{"formula": "AgZn2Ga", "sg": "Imm2", "xc": "DFT-r2SCAN", "volume [Å^3/atom]": 15.7}
{"formula": "RhNbBaAs2", "sg": "I-4m2, #119", "xc": "DFT-r2SCAN", "volume [Å^3/atom]": 22.8}
{"formula": "InAg5", "sg": "P-62m, #189", "xc": "DFT-r2SCAN", "volume [Å^3/atom]": 17.9}
{"formula": "PdRh9V2", "sg": "P4/mmm, #123", "xc": "DFT-r2SCAN", "volume [Å^3/atom]": 13.6}
{"formula": "SrInAlF6", "sg": "P312", "xc": "DFT-r2SCAN", "volume [Å^3/atom]": 17.7}
{"formula": "Pd12ZnBi3", "sg": "P4/mmm", "xc": "DFT-r2SCAN", "volume [Å^3/atom]": 16.6}
{"formula": "SnIn2AgBa", "sg": "Imm2, #44", "xc": "DFT-r2SCAN", "volume [Å^3/atom]": 28.5}
{"formula": "Y2CuSiI2", "sg": "P3m1", "xc": "r2SCAN+rVV10", "volume [Å^3/atom]": 27.2}
{"formula": "Al4Ga2NiY", "sg": "P4/mmm, #123", "xc": "DFT-r2SCAN", "volume [Å^3/atom]": 17.2}
{"formula": "BiSn2Sr2", "sg": "P4/mbm, #127", "xc": "r2SCAN+rVV10", "volume [Å^3/atom]": 33.1}
{"formula": "AlNb2TiB8", "sg": "P6/mmm, #191", "xc": "DFT-r2SCAN", "volume [Å^3/atom]": 8.9}
{"formula": "Zn3BaF9", "sg": "P6/mmm, #191", "xc": "DFT-r2SCAN", "volume [Å^3/atom]": 13.8}
{"formula": "potassium arsenide", "sg": "P6_3/mmc, #194", "xc": "r2SCAN+rVV10", "volume [Å^3/atom]": 36.4, "lab value": "volume = 36.99 Å³/atom (diffraction)"}
{"formula": "CaRuCuGe2", "sg": "I-4m2", "xc": "DFT-r2SCAN", "volume [Å^3/atom]": 17.6}
{"formula": "Mo2TaLiO6", "sg": "R3, #146", "xc": "r2SCAN+U", "volume [Å^3/atom]": 11.9}
{"formula": "Co2Te3Se", "sg": "C2/m", "xc": "r2SCAN+rVV10", "volume [Å^3/atom]": 21.4}